Calculated properties

- ordered Hg0.5Mg0.5Se0.5Te0.5 in R3m: DFT (PBE) (remark: without LO-TO splitting) maximum zone-center phonon frequency (no LO-TO splitting) 231 cm^-1
- Ta2NbMoC4 in C2/m: MACE-MPA-0 (machine-learned potential) bulk modulus K 355 GPa
- CoFe6Mn in I4/mmm: MEAM (force field) mean atomic volume 12 Å^3/atom
- AuGa2 in Fm-3m: MS2 mean atomic volume 19 Å^3/atom; vs measured: volume 18.57 Å³/atom (diffraction)
- Al3Cu in C2/m: PET-OMAD-S (machine-learned potential) E_form 0.0 eV atom⁻¹
- Zn3V2Be in P6_3/mmc: DFT (PBE) E_form 0.0 eV atom⁻¹
- B1 TiC: DFT (PBE) mean atomic volume 10 Å^3/atom; vs measured: volume 10.13 Å³/atom (diffraction)
- WHfN in P31m, +2.4% biaxial strain in the (11-20) plane, other dimensions held: r2SCAN meta-GGA electronic DOS in a window of about ±0.2 eV centered on the Fermi energy 0.285 states/eV per atom, mean in-plane normal stress in the tension-positive convention 14.11 GPa
- FeTi in Pm-3m, +3.6% biaxial strain in the (001) plane: DFT (PBEsol) average electron speed at the Fermi level 3.897 10⁵ m/s, E_strain 45.03 meV per atom, mean in-plane normal stress in the tension-positive convention 15.10 GPa
- NiAs-type PtSb in P6_3/mmc, -2% biaxial strain in the (11-20) plane: LDA (VWN) electronic DOS in a window of about ±0.2 eV centered on the Fermi energy 0.448 states/eV per atom
- ordered Zr0.5Ti0.5Se2 in P-4m2: DFT (PBE) (remark: doubtful: it includes the strain energy of another functional's geometry) E_form -0.9 eV atom⁻¹
- ordered Ge0.5Si0.5O2 in C222_1: RPBE E_form -1.9 eV atom⁻¹
- Al4Sr in I4/mmm, +1.6% biaxial strain in the (100) plane: DFT (PBEsol) mean atomic volume 22 Å^3/atom
- ordered Ge0.5Sn0.5S0.5Se0.5 in R3m: optB88-vdW orientationally averaged effective hole mass (harmonic average) 0.221 mₑ, arithmetic mean of the Voigt and Reuss shear moduli 20.79 GPa, Young's modulus E in the Hill approximation 52.35 GPa, c11 83.82 GPa, c12 24.63 GPa
- TiO2 in P42/nmc: DFT (PBEsol) lowest zone-center optical phonon frequency (negative if imaginary) -101.9 cm^-1, mean high-frequency relative permittivity 8.084, isotropically averaged refractive index n(λ → ∞) 2.843, birefringence (n_e − n_o) -0.447; vs measured: TiO2 (anatase, I41/amd): refractive index 2.52 (mean index); TiO2 (phase not stated): size of the birefringence 0.287 (single crystal); TiO2 (rutile, P42/mnm): electronic permittivity 7.33 (low temperature)
- ordered Hf0.5Ti0.5B in Pmc2_1: LAK electronic DOS in a window of about ±0.2 eV centered on the Fermi energy 0.416 states/eV per atom
- Ga3Li in Pm-3m: BLYP electronic DOS in a window of about ±0.2 eV centered on the Fermi energy 0.431 states/eV per atom, arithmetic mean of the Voigt and Reuss shear moduli 8.21 GPa, Young's modulus E in the Hill approximation 22.58 GPa, c11 44.80 GPa, c12 22.69 GPa, c44 6.72 GPa
- PbHfO3 in P4mm: DFT (PBE) total energy with respect to the Pm-3m structure -22.19 meV per atom
- SrC2N2S2 in C2/c: r2SCAN meta-GGA unit cell dimension a 10.02 Å, cell length b 6.608 Å, cell parameter along the c axis 8.119 Å, ρ 2.519 g cm⁻³, mean NN distance 1.519 Å, lattice angle β of the conventional cell 90.49 deg; vs measured: a = 9.855, b = 6.629, c = 8.196 Å (diffraction, on the paper's own axes)
- ordered Ba0.5Sr0.5O in R-3m, +2.25% shear strain between [0001] and [11-20]: rigid-ion Morse (force field) lowest zone-center optical phonon frequency (negative if imaginary) 100.6 cm^-1
- Hf2SnSiO8 in I-4m2, +2% biaxial strain in the (001) plane: DFT (PBEsol) mean atomic volume 12 Å^3/atom
- CoRu2Mn in P3m1, on the lattice of MnFe2Co: DFT (PBE) electronic DOS in a window of about ±0.2 eV centered on the Fermi energy 0.935 states/eV per atom, average electron speed at the Fermi level 3.970 10⁵ m/s
- LuY2LaO6 in P3m1: WC (remark: doubtful: it includes the strain energy of another functional's geometry) E_form -3.5 eV atom⁻¹
- GeBiInTe4, sheet, -1% biaxial strain in its plane: DFT-LDA (remark: doubtful) IP 5.1 eV
- Pt9Mo in P-6m2: rev-vdW-DF2 (remark: doubtful: it includes the strain energy of another functional's geometry) E_form 0.0 eV atom⁻¹
- Cu3In2AlO6 in C2/m: SevenNet-0 (machine-learned potential) mean atomic volume 13 Å^3/atom
- GaInAs2 in P3m1: DFT-LDA lowest zone-center optical phonon frequency (negative if imaginary) 35.25 cm^-1
- InV3N4 in Pm-3m: MACE-MPA-0 (machine-learned potential) (remark: not the ground state; without LO-TO splitting) maximum zone-center phonon frequency (no LO-TO splitting) 552 cm^-1
- ferroelectric NbLiO3 in R3c, +6.75% shear strain between [1-100] and [0001]: PET-MAD-S 1.6 (machine-learned potential) E_strain 8.658 meV per atom, τ 3.873 GPa
- ordered Ga0.5Al0.5N in P3m1: DFT (PBEsol) calculated lowest direct bandgap 2.644 eV
- GaSiGe2 in P2: DFT-LDA (remark: doubtful) electronic DOS in a window of about ±0.4 eV centered on the Fermi energy 0.337 states/eV per atom
- AlInNSb in P3m1: MACE-MPA-0 (machine-learned potential) (remark: without LO-TO splitting) maximum zone-center phonon frequency (no LO-TO splitting) 606 cm^-1